DFT results

## rock-salt PbTe (Fm-3m)
HSE06 results
V/N: 35 Å3/atom
experimental value: volume = 33.90 Å³/atom (diffraction)

## zinc-blende CdTe (F-43m), +1.6% uniaxial strain along [110]
LDA results
V/N: 33 Å3/atom
experimental value: unstrained CdTe (F-43m): volume = 34.01 Å³/atom (diffraction)

## monoclinic CaBiTe$_3$ (calcium bismuth telluride) (C2/m, monoclinic)
HSE06 results
remark: doubtful: it relaxed to a cell whose proportions differ from the given one's by over 8%
V/N: 41 Å3/atom

## tetragonal Mg$_2$PdAg intermetallic (P4/mmm, tetragonal)
r2SCAN results
V/N: 17 Å3/atom

## hexagonal Ir$_3$Zn intermetallic (P$\bar{6}$m2, hexagonal)
HSE06 results
V/N: 14 Å3/atom

## cuprite red copper oxide, at 2 gigapascals
r2SCAN results
V/N: 13 Å3/atom
experimental value: Cu2O (Pn-3m) at ambient pressure: volume = 12.97 Å³/atom (diffraction)

## ZrTiNbPd (Cmm2)
PET-OMat-S (machine-learned potential) results
V/N: 18 Å3/atom

## monoclinic Sn$_4$CdPbS$_2$Te$_4$ (Cm, monoclinic)
PBEsol results
V/N: 28 Å3/atom

## tetragonal VW$_3$ intermetallic (P4/mmm, tetragonal)
HSE06 results
V/N: 15 Å3/atom

## Ta4W2Ru3 (P-3m1)
PET-MAD-S 1.6 (machine-learned potential) results
V/N: 16 Å3/atom

## rhombohedral ScSnSbTe$_4$ (R3m, rhombohedral), uniaxially strained by -2% along [0001]
optB88-vdW results
V/N: 33 Å3/atom

## trigonal TaRe$_2$MoP$_4$ (tantalum rhenium molybdenum phosphide) (P3m1, trigonal)
mBEEF results
V/N: 14 Å3/atom

## orthorhombic Ru$_2$PtNi intermetallic (Cmmm, orthorhombic)
HSE03 results
V/N: 13 Å3/atom

## rhombohedral Cd$_5$SeTe$_4$ (R3m, rhombohedral), -3% (0001) biaxial strain
r2SCAN0 results
V/N: 32 Å3/atom

## rhombohedral La$_2$Ge$_2$Te (R$\bar{3}$m, rhombohedral)
HSE06 results
V/N: 28 Å3/atom

## tetragonal La$_2$Zr$_2$O$_5$Se$_2$ (I4/mmm, tetragonal), at 6 gigapascals
HSE06 results
V/N: 18 Å3/atom

## tetragonal ZrAg$_5$ intermetallic (P4/mmm, tetragonal)
HSE06 results
V/N: 18 Å3/atom

## tetragonal Ag$_4$InGaO$_8$ (silver indium gallium oxide) (I$\bar{4}$, tetragonal)
SG4 results
V/N: 12 Å3/atom

## trigonal In$_4$P$_2$AsSb (P3m1, trigonal), -3% (0001) biaxial strain
WC results
V/N: 27 Å3/atom

## orthorhombic Sr$_2$Y$_2$LiAgSe$_6$ (Amm2, orthorhombic)
HSE06 results
V/N: 25 Å3/atom

## monoclinic Sc$_2$AlGaN$_4$ (scandium aluminum gallium nitride) (C2/m, monoclinic)
PBEsol results
V/N: 10 Å3/atom

## tetragonal YLuAgO$_2$ (yttrium lutetium silver oxide) (I4mm, tetragonal)
MACE-MPA-0 (machine-learned potential) results
V/N: 18 Å3/atom

## PtMo2S3Se3 (P3m1)
GFN1-xTB (tight binding) results
remark: doubtful: it relaxed to a cell whose proportions differ from the given one's by over 8%
V/N: 19 Å3/atom

## monoclinic NiP2 (C2/c), -1.5% biaxial strain in the (010) plane
GAM results
V/N: 15 Å3/atom
experimental value: unstrained NiP2 (C2/c): volume = 14.59 Å³/atom (diffraction)

## MgSc2SeSTe2 (P1)
MACE-MPA-0 (machine-learned potential) results
V/N: 33 Å3/atom

## PdCu4Sn (F-43m)
MS1 results
V/N: 13 Å3/atom

## hexagonal AlPdGa intermetallic (P$\bar{6}$m2, hexagonal)
r2SCAN results
V/N: 15 Å3/atom

## orthorhombic LaPd$_4$Pt intermetallic (Cmmm, orthorhombic)
PET-OMat-S (machine-learned potential) results
V/N: 19 Å3/atom

## trigonal SnGeSi$_4$ (P3m1, trigonal), uniaxially strained by -1.6% along [0001]
PET-MAD-S 1.6 (machine-learned potential) results
V/N: 23 Å3/atom

## trigonal Sr$_2$CaTe$_3$ (strontium calcium telluride) (P$\bar{3}$m1, trigonal)
PET-OMAD-S (machine-learned potential) results
V/N: 34 Å3/atom

## RhAs (Pnma)
optB88-vdW results
V/N: 16 Å3/atom
experimental value: volume = 15.09 Å³/atom (diffraction)

## monoclinic aluminium orthovanadate (AlVO$_4$) (P2/c, monoclinic)
vdW-DF3-opt2 results
V/N: 9 Å3/atom